Q: What does GFN1-xTB (tight binding) give for TiO₂-II (Pbcn, orthorhombic) ((010) plane strained biaxially by +2.4%)?
A: The volume per atom is 9.4 Å³ per atom.
Experimentally, unstrained TiO2 (P42/mnm) has a volume of 10.38 Å³/atom (diffraction).

Q: What does DFT (PBEsol) give for Li₆NbAsO₈ (P2, monoclinic) ([010] axis strained uniaxially by +2%)?
A: The volume per atom is 9.0 Å³ per atom.

Task: estimate the DFT (PBEsol) result for scheelite LuVO₄.
Answer: volume per atom 11.2 Å³ per atom
In experiments on LuVO4 (I41/amd), the volume is 12.80 Å³/atom (298 K, diffraction).

Task: estimate the PET-OMat-S (machine-learned potential) result for beta-quartz SiO₂ ([1-100] axis strained uniaxially by -0.75%).
Answer: volume per atom 14.0 Å³ per atom
As measured, unstrained SiO2 (P6222) has a volume of 13.23 Å³/atom (diffraction).

Task: estimate the DFT (PBE) result for ordered Sn₀.₅Ge₀.₂₅Si₀.₂₅ (P3m1, trigonal) ((0001) plane strained biaxially by +0.75%).
Answer: volume per atom 29.2 Å³ per atom

Task: estimate the PW91 result for AlN (F-43m) (+0.8% uniaxial strain along [111]).
Answer: volume per atom 10.8 Å³ per atom
When unstrained AlN (P63mc) is measured, the volume is 10.43 Å³/atom (diffraction).

Task: estimate the DFT (PBE) result for Nb₄CdAlC₂ (P-6m2, hexagonal).
Answer: volume per atom 15.3 Å³ per atom

Task: estimate the DFT (PBEsol) result for SnHfO2S (P4/mmm).
Answer: volume per atom 17.0 Å³ per atom

Task: estimate the PET-OMAD-S+D3(BJ) (machine-learned potential) result for Ba₂ZrTiO₆ (P4/mmm, tetragonal) ((001) plane strained biaxially by +1.5%).
Answer: volume per atom 13.7 Å³ per atom

Task: estimate the DFT (PBEsol) result for TaVO₅ (P2₁/m, monoclinic) ([100] axis strained uniaxially by -0.5%).
Answer: volume per atom 12.8 Å³ per atom
In experiments on unstrained TaVO5 (Pnma), the volume is 16.19 Å³/atom (diffraction).

Task: estimate the DFT (PBEsol) result for PdNi₃Ge₄ (Pm, monoclinic) ((010) plane strained biaxially by -2.4%).
Answer: volume per atom 13.6 Å³ per atom

Task: estimate the DFT (LDA) result for Ni₂InSb (P2₁, monoclinic) (P = 4 GPa).
Answer: volume per atom 15.2 Å³ per atom

Q: What does DFT (PBE) give for Ge7Si (P3m1)?
A: The volume per atom is 23.4 Å³ per atom.

Q: What does DFT (PBEsol) give for CeC₃O₆H₃ (R3m, rhombohedral) ((0001) plane strained biaxially by -1%)?
A: The volume per atom is 10.1 Å³ per atom.
When unstrained CeC3O6H3 (R3m) is measured, the volume is 10.49 Å³/atom (296 K, diffraction).

Q: What does DFT (PBEsol) give for TiWAl₄ (Amm2, orthorhombic)?
A: The volume per atom is 15.2 Å³ per atom.

Q: What does DFT (r2SCAN) give for BaPbHf₂O₆ (I4mm, tetragonal)?
A: The volume per atom is 14.5 Å³ per atom.

Q: What does PBE+U give for GdPrIr₂Si₂ (P2₁/c, monoclinic)?
A: The volume per atom is 20.1 Å³ per atom.

Task: estimate the optB86b-vdW result for beta′-AgZn (Pm-3m).
Answer: volume per atom 15.6 Å³ per atom
When AgZn (Pm-3m) is measured, the volume is 15.72 Å³/atom (diffraction).

Q: What does PBE+D3(BJ) give for Re₃S₄Cl (P-1, triclinic) ((001) plane strained biaxially by +1.5%)?
A: The volume per atom is 20.5 Å³ per atom.

Q: What does DFT (PBEsol) give for InGa₃Al₂As₆ (P3m1, trigonal)?
A: The volume per atom is 23.6 Å³ per atom.

Task: estimate the DFT (r2SCAN) result for sulvanite-type Cu3VTe4 (P-43m).
Answer: volume per atom 25.8 Å³ per atom

Q: What does DFT (PBEsol) give for Cu₆TaNbTe₈ (P-42m, tetragonal) ((110) plane strained biaxially by +1.6%)?
A: The volume per atom is 25.7 Å³ per atom.

Task: estimate the MACE-MPA-0 (machine-learned potential) result for Nb₂WCN₂ (P3m1, trigonal).
Answer: volume per atom 10.7 Å³ per atom

Q: What does PBE+D3 give for zinc-blende GaAs (F-43m)?
A: The volume per atom is 23.5 Å³ per atom.
As measured, it has a volume of 22.59 Å³/atom (diffraction).